orthorhombic GeS (Pnma) by HSE => computed band-gap energy 1.69 eV; vs experiment: band gap 1.69 eV (orthorhombic layered, 80 K, optical absorption)
ordered LiTe₀.₅S₁.₅ (P2₁/c) by r²SCAN+rVV10 => computed band-gap energy 1.16 eV; vs experiment: optical gap 1.95 eV (at an unstated temperature, from the optical absorption spectrum)
In₃CuP₂S₂ (P-4m2) by HSE => computed band-gap energy 1.02 eV
hexagonal ZnS by HSE => computed band-gap energy 3.44 eV; vs experiment: band gap 3.91 eV (2H, 2 K, gap at Gamma)
TeSe (P3₁21) by HSE => computed band-gap energy 0.70 eV; vs experiment: Se0.5Te0.5 (alloy, P3121): optical gap 0.75 eV (approximate, nominal composition, optical absorption)
In2GeSe (P-4m2) by r²SCAN => computed band-gap energy 0.00 eV
HfScNaO₄ (Pmc2₁) by HSE => computed band-gap energy 5.83 eV
ilmenite NaSbO₃ by r²SCAN+rVV10 => computed band-gap energy 3.62 eV; vs experiment: band gap 3.6 eV (ilmenite)
thortveitite-type Sc₂Ge₂O₇ by HSE => computed band-gap energy 6.28 eV
IrCaF₆ (R-3) by HSE => computed band-gap energy 2.10 eV
Sr6Mg7H26 (C2/m) by HSE => computed band-gap energy 3.94 eV
GaCuSiSe₄ (I-4) by HSE => computed band-gap energy 2.69 eV
Ti₂MnMgO₆ (R3) by HSE => computed band-gap energy 3.67 eV
Tl2Te3 (C2/c) by GW (G0W0 from HSE06) => computed band-gap energy 1.19 eV; vs experiment: band gap 0.68 eV
TiPrN₂ (R-3m) by r²SCAN (remark: 4f levels left out) => computed band-gap energy 0.00 eV
Mn₃Ca₃N₅ (P-1) by r²SCAN => computed band-gap energy 0.25 eV
ordered ZnSnSb₀.₅P₁.₅ (C2) by HSE => computed band-gap energy 1.06 eV
SnSc₂N (P6₃/mmc) by HSE => computed band-gap energy 0.00 eV
In₃AgAs₂S₂ (P-4m2) by r²SCAN => computed band-gap energy 0.18 eV
SiP₂O₇ (P2₁/c) by HSE => computed band-gap energy 7.58 eV
BeSr₂N₂ (C2/m) by HSE => computed band-gap energy 1.71 eV
Li3SrCuN2 (Imma) by HSE => computed band-gap energy 1.11 eV
MnCaC (P4/nmm) by r²SCAN+rVV10 => computed band-gap energy 0.00 eV
CrYB₄ (Pbam) by HSE => computed band-gap energy 0.00 eV; vs experiment: band gap 0.2 eV (orthorhombic CrYB4 type, 300 K, X-ray absorption and emission spectroscopy)
K₂BH₄ (P2₁/m) by r²SCAN => computed band-gap energy 0.00 eV
GaInMgO₄ (Imma) by HSE => computed band-gap energy 3.68 eV
CaSeO4 (I41/a) by HSE => computed band-gap energy 5.78 eV
TiBa₂S₄ (Pnma) by HSE => computed band-gap energy 2.95 eV
Zr2CoSi2 (C2/m) by r²SCAN => computed band-gap energy 0.00 eV
SnTl₂Cl₆ (Fm-3m) by HSE => computed band-gap energy 3.46 eV
RuCoSrO₅ (P2₁/c) by HSE => computed band-gap energy 1.80 eV
Bi₁₀Se₃ (R-3m) by r²SCAN+rVV10 => computed band-gap energy 0.00 eV